| Formula | Space group | System | Method | Calculated bandgap [eV] | observed |
|---|---|---|---|---|---|
| 2H-PbI2 | P-3m1 | biaxially strained by +3% in the (0001) plane, cell otherwise fixed | PBE0 | 3.57 | unstrained PbI2 (P-3m1): band gap 2.55 eV (a direct gap, at about 4 K, from the exciton series) |
| ScIn2N3 | Cmc21 | - | DFT (r2SCAN) | 1.90 | - |